byströmite (MgO6Sb2) / hybrid DFT (HSE06) / calculated band gap 3.14 eV [experiment: optical gap 4.05 eV (the middle of three measurements from 3.86 to 4.3 eV, at an unstated temperature)]
As3GaIn2 (P63mc, #186) / MS2 / calculated band gap 0.00 eV
S2SnSr (P21/c, #14) / B3LYP / calculated band gap 2.40 eV
B2 RuSi, uniaxially strained by -1.5% along [001] / DFT (r2SCAN) / calculated band gap 0.00 eV [experiment: unstrained RuSi (P213): band gap 0.31 eV (activated resistivity)]
Co3GePdSi3 (R3, #146) / DFT-PBEsol / calculated band gap 0.00 eV
Al2InNP2 (P3m1, #156) / hybrid DFT (HSE06) / calculated band gap 0.00 eV
Al2GaN4Sc (Pm, #6) / WC / calculated band gap 3.04 eV
1T-Se2Sn / r²SCAN+rVV10 / calculated band gap 0.58 eV [experiment: band gap 1.0 eV]
AuCuHgI4 (P222), on the lattice of AgCuHgI4 / HSEsol / calculated band gap 1.31 eV
Al3As2P (Imm2, #44), external pressure of 1.5 GPa / mBJ / calculated band gap 2.19 eV
NbO5Ta (Pm, #6) / PBE0 / calculated band gap 3.88 eV
Cd5S2Se2Te (I-4m2, #119), external pressure of 0.5 GPa / DFT-PBE / calculated band gap 0.55 eV
β-AgAlO2, (010) in-plane biaxial strain of +1.2% / HSE06@PBE / calculated band gap 2.38 eV [experiment: unstrained AgAlO2 (Pna21): band gap 2.95 eV (powder)]
Sn3ZnO4 (P4mm) / hybrid DFT (HSE06) / calculated band gap 1.92 eV
AlGaN2 (P3m1, #156), uniaxially strained by +2% along [1-100], zero transverse strain / HSE06@PBE / calculated band gap 3.68 eV
Na2NbO6Ta (R3, #146) / RPBE / calculated band gap 2.55 eV